{"formula": "ZrNi2Si2(1 0 3) slab", "sg": "I4/mmm, tetragonal", "xc": "the study of adsorption in HSE06 (starting from r2SCAN's structures)", "ΔE_H* (HSE06) [eV]": -0.41, "ΔE_ads(CH3) at the HSE06 level [eV]": 0.26, "HSE06 adsorption energy difference E_ads(H) − E_ads(CH3) [eV]": -0.66}
{"formula": "LaMg2", "sg": "P-62m, hexagonal", "xc": "r2SCAN+rVV10", "net magnetic moment μ [μB per atom]": 0.00}
{"formula": "Ca3MgO4", "sg": "Cmmm, orthorhombic", "case": "oxygen self-interstitial (O_i)", "xc": "r2SCAN, against HSE06's band edges", "donor ionization energy [eV]": 5.47, "defect acceptor level above the valence band edge [eV]": 3.11, "deepest defect level measured from the nearest band edge [eV]": 2.50}
{"formula": "Ca2AgSn2(1 0 -1) slab", "sg": "C2/m, monoclinic", "xc": "r²SCAN", "work function [eV]": 3.39}
{"formula": "Ca2Pt4GaGe3", "sg": "P-4m2, tetragonal", "case": "neutral calcium monovacancy (V_Ca), in the calcium-rich limit", "xc": "r²SCAN", "formation energy E_f [eV]": 3.54}
{"formula": "ZrSnTe4", "sg": "Cmc21, orthorhombic", "case": "temperature: 300, doping: 20", "xc": "a constant relaxation time in r2SCAN with spin-orbit coupling", "CRTA Seebeck coefficient α at an n-type carrier density of 10²⁰ cm⁻³ and 300 K [μV/K]": -126, "p-type Seebeck coefficient S (CRTA, p = 10²⁰ cm⁻³, T = 300 K) [μV/K]": 64}
{"formula": "La2HgO4", "sg": "C2/m, monoclinic", "xc": "r²SCAN", "density [g/cm^3]": 7.27, "energy relative to competing phases [meV per atom]": -76, "cohesive energy of the solid [eV per atom]": 5.63}
{"formula": "Cu6TiVSe8(1 0 0) slab", "sg": "F-43m, cubic", "xc": "r²SCAN", "surface formation energy [J m⁻²]": 0.45}
{"formula": "Pb8Zr7VO24", "sg": "Pm-3m, cubic", "xc": "r2SCANh", "formation energy from the elements [eV per atom]": -2.58}
{"formula": "CeThN2", "sg": "R-3m, rhombohedral", "xc": "r²SCAN", "shear modulus [GPa]": 84, "Young's modulus E [GPa]": 210}
{"formula": "CuAl3P2Se2", "sg": "P-4m2, tetragonal", "xc": "r²SCAN", "density [g/cm^3]": 3.60, "energy relative to competing phases [meV per atom]": 6, "cohesive energy of the solid [eV per atom]": 4.06}
{"formula": "Mg2Al7", "sg": "P-31m", "case": "(2-1-12) surface", "xc": "GGA-PBEsol", "work function [eV]": 3.91}
{"formula": "Cd31MoO16Te16", "sg": "C2, monoclinic", "xc": "r²SCAN", "atomic volume [A^3/atom]": 23.8}
{"formula": "In4Sb2Se9", "sg": "P21/m, monoclinic", "xc": "HSE06+D3", "computed min. direct gap [eV]": 1.74, "computed band gap with SOC [eV]": 1.57, "density [g/cm^3]": 6.11, "energy relative to competing phases [meV per atom]": 0}
{"formula": "orthorhombic LuFeO3", "sg": "Pnma", "xc": "r²SCAN", "shear modulus [GPa]": 89, "Young's modulus E [GPa]": 232}
{"formula": "K2Zn3S4", "sg": "Ibam", "lab value": "K2Zn3S4 (P2/c): band gap 3.7 eV (powder, diffuse reflectance)", "xc": "HSE", "computed band gap E_g [eV]": 3.77}